Simulation summary

Within DFT (PBE), NbLi<sub>7</sub>O<sub>6</sub> (R3) is found to have a calculated band gap of 3.8 eV.
ZrSSe (P3m1) (same cell size and shape as SnSSe) was studied in GW (G0W0@PBE), where its calculated band gap equals 1.3 eV. In the lab, ZrSSe (P-3m1) shows a band gap of 1.46 eV (single crystal, n-type, approximate).
Within r2SCAN0, SnZrO<sub>4</sub> (Pnc2) is found to have a calculated band gap of 6.0 eV.
Within DFT (r2SCAN), AgVOSe (Pmm2) is found to have a calculated band gap of 0.0 eV.
GaIn<sub>5</sub>N<sub>6</sub> (Cm) (-1.6% [001] uniaxial strain) was studied in DFT (LDA) (remark: doubtful: the gap is so narrow that the bands may be crossed or inverted), where its calculated band gap equals 0.1 eV.
LuScO<sub>3</sub> (P3m1) was studied in GW (G0W0@PBE) (remark: doubtful), where its calculated band gap equals 4.6 eV.
cubic BaF<sub>2</sub> (Fm-3m) was studied in GW (G0W0@PBE), where its calculated band gap equals 9.4 eV. In experiments on BaF2 (Fm-3m), the band gap is 10.6 eV (probably a direct gap, at 298 K, by two-photon absorption).
Nb<sub>3</sub>Ta<sub>2</sub>C<sub>2</sub>N<sub>3</sub> (Amm2) (+2% (001) biaxial strain, out-of-plane dimension fixed) was studied in RPBE, where its calculated band gap equals 0.0 eV.
In<sub>6</sub>AsSb<sub>5</sub> (P3m1) (+3% (0001) biaxial strain, out-of-plane dimension fixed) was studied in PBEsol+D3(BJ), where its calculated band gap equals 0.0 eV.
ordered Mg<sub>0.2</sub>Cd<sub>0.4</sub>Zn<sub>0.4</sub>S (R3m) (at a pressure of 6 GPa) was studied in HSE06+D3(BJ)-ATM, where its calculated band gap equals 2.8 eV.
Sb<sub>2</sub>S<sub>2</sub>Te (I4/mmm) (at a pressure of 3 GPa) was studied in PBE+D3(BJ), where its calculated band gap equals 0.0 eV.
Within DFT (PBEsol), SnTiSi<sub>2</sub>O<sub>8</sub> (P3) (at a pressure of 1.5 GPa) is found to have a calculated band gap of 3.7 eV.
SnMn<sub>2</sub>V (Ama2) was studied in revPBE (remark: doubtful), where its calculated band gap equals 0.0 eV.
Within revPBE, B20 CoGe (P2<sub>1</sub>3) is found to have a calculated band gap of 0.0 eV. Experimentally, it has a band gap of 0 eV (metallic, no gap).
Au<sub>3</sub>Co<sub>3</sub>Mn<sub>2</sub> (P-4m2) was studied in DFT (r2SCAN), where its calculated band gap equals 0.0 eV.
Within DFT (r2SCAN), CrLiS<sub>2</sub> (C2/m) (-1.6% isotropic strain within the (001) plane) is found to have a calculated band gap of 1.4 eV.
Within DFT (PBEsol), NiRuSi<sub>2</sub> (P4/mmm) (at a pressure of 1.5 GPa) is found to have a calculated band gap of 0.0 eV.
GaLiNCl (R3m) was studied in DFT (LDA), where its calculated band gap equals 2.3 eV.
Within hybrid DFT (HSE06), PtGeSeTe (P4/mmm) is found to have a calculated band gap of 0.0 eV.
MgSrO<sub>2</sub> (P4/mmm) was studied in DFT (r2SCAN), where its calculated band gap equals 2.5 eV.
SnSi3O8 (P3m1) was studied in revPBE, where its calculated band gap equals 3.3 eV.
V3Sn (P63/mmc) (on the lattice of Ti3Sn) was studied in DFT (r2SCAN), where its calculated band gap equals 0.0 eV. When unstrained V3Sn (Pm-3n) is measured, the band gap is 0 eV (a metal, no gap).
RuK<sub>2</sub>Cl<sub>3</sub>Br<sub>3</sub> (R3m) was studied in revPBE, where its calculated band gap equals 0.0 eV.
PbCdH4 (P4/mmm, No. 123) (at 4 GPa) was studied in DFT (LDA), where its calculated band gap equals 0.0 eV.